First-principles data

Task: estimate the BEEF-vdW result for AgBiP2Se6 (space group R-3, No. 148).
Answer: heat of formation -0.2 eV atom⁻¹

Task: estimate the BEEF-vdW result for cobalt titanate (space group R-3, No. 148).
Answer: heat of formation -2.1 eV atom⁻¹
As measured, it has a formation enthalpy of -1208 kJ/mol (298 K, Kubaschewski's thermochemical tables).

Task: estimate the DFT (r2SCAN) result for iron aluminate spinel.
Answer: heat of formation -2.7 eV atom⁻¹
Experimentally, it has a formation enthalpy of -1966.5 kJ/mol, or -2.9116 eV/atom (hercynite, 298 K).

Q: What does DFT (r2SCAN) give for YGa (space group Cmcm, No. 63)?
A: The heat of formation is -0.8 eV atom⁻¹.
Experimentally, it has a formation enthalpy of -140 kJ/mol, or -0.74 eV/atom (powder, high-temperature direct synthesis calorimetry).

Q: What does BEEF-vdW, with its ensemble's spread give for Sc5Si3 (space group P63/mcm, No. 193)?
A: The heat of formation is -0.8 eV atom⁻¹.
Experimentally, Sc5Si3 (P63/mcm) has a formation enthalpy of -719.1 kJ/mol (solute-solvent drop calorimetry at 1473 K).

Q: What does BLYP give for hexagonal La2O3 (space group P-3m1)?
A: The heat of formation is -3.5 eV atom⁻¹.
In experiments on it, the formation enthalpy is -3.717 eV/atom (298 K, combustion calorimetry).

Task: estimate the BEEF-vdW result for monoclinic sodium antimony disulfide (space group C2/c, No. 15).
Answer: heat of formation -0.7 eV atom⁻¹

Q: What does DFT (PBE) give for Li2In2GeSe6 (space group Cc, No. 9)?
A: The heat of formation is -0.7 eV atom⁻¹.

Q: What does r²SCAN+D3 give for NdPt2 (space group Fd-3m, No. 227)?
A: The heat of formation is -1.1 eV atom⁻¹.
Experimentally, it has a formation enthalpy of -293.8 kJ/mol (powder, direct synthesis calorimetry).

Task: estimate the MACE-MPA-0 (a learned potential that was trained on PBE), at its own relaxed structure and not DFT's result for NaB3O5 (space group P21/c).
Answer: heat of formation -2.4 eV atom⁻¹
Experimentally, it has a formation enthalpy of -2299.1 kJ/mol (monoclinic, 298 K).

Q: What does DFT (r2SCAN) give for layered lithium cobalt oxide?
A: The heat of formation is -1.8 eV atom⁻¹.
Measurements on it find a formation enthalpy of -678.1 kJ/mol, or -1.757 eV/atom (powder, 298 K, high-temperature oxide melt drop solution calorimetry).

Q: What does BLYP give for ZnMoO4 (space group P-1)?
A: The heat of formation is -2.0 eV atom⁻¹.
Experiment gives it a formation enthalpy of -1139.7 kJ/mol.

Q: What does DFT (PBE) give for VCo3 (space group P63/mmc, No. 194)?
A: The heat of formation is -0.2 eV atom⁻¹.

Q: What does DFT (r2SCAN) give for Na3VB6O13 (space group P212121)?
A: The heat of formation is -2.5 eV atom⁻¹.

Q: What does MS2 give for kamiokite (Fe2Mo3O8)?
A: The heat of formation is -1.7 eV atom⁻¹.

Q: What does BEEF-vdW, with its ensemble's spread give for trinickel tetrasulfide (space group Fd-3m, No. 227)?
A: The heat of formation is -0.3 eV atom⁻¹.
As measured, it has a formation enthalpy of -301.2 kJ/mol, or -0.446 eV/atom (298 K).

Q: What does r²SCANh give for Tl2O (space group R-3m)?
A: The heat of formation is -0.6 eV atom⁻¹.
When it is measured, the formation enthalpy is -41.9 kcal/mol (298 K).

Task: estimate the OFR2 result for chalcopyrite copper gallium diselenide (space group I-42d, No. 122).
Answer: heat of formation -0.5 eV atom⁻¹
Measurements on CuGaSe2 (I-42d) find a formation enthalpy of -316.6 kJ/mol.

Task: estimate the rVV10 result for Ba4Cu3Ge20 (space group Pm-3n, No. 223).
Answer: heat of formation -0.3 eV atom⁻¹

Q: What does BEEF-vdW give for Lu5Sn3 (space group P63/mcm, No. 193)?
A: The heat of formation is -0.6 eV atom⁻¹.

Task: estimate the r²SCAN+D4 result for c-Zr3N4 (space group I-43d).
Answer: heat of formation -1.8 eV atom⁻¹

Task: estimate the r²SCAN0 result for rock-salt tin telluride (space group Fm-3m, No. 225).
Answer: heat of formation -0.2 eV atom⁻¹
As measured, SnTe (Fm-3m) has a formation enthalpy of -61.1 kJ/mol (cubic).

Task: estimate the DFT (PBE) result for millerite (nickel(II) sulfide) (space group R3m, No. 160).
Answer: heat of formation -0.4 eV atom⁻¹
In experiments on NiS (R3m), the formation enthalpy is -82 kJ/mol (millerite, 298.15 K).

Task: estimate the vdW-DF-cx result for C15 LuRh2 (space group Fd-3m, No. 227).
Answer: heat of formation -0.7 eV atom⁻¹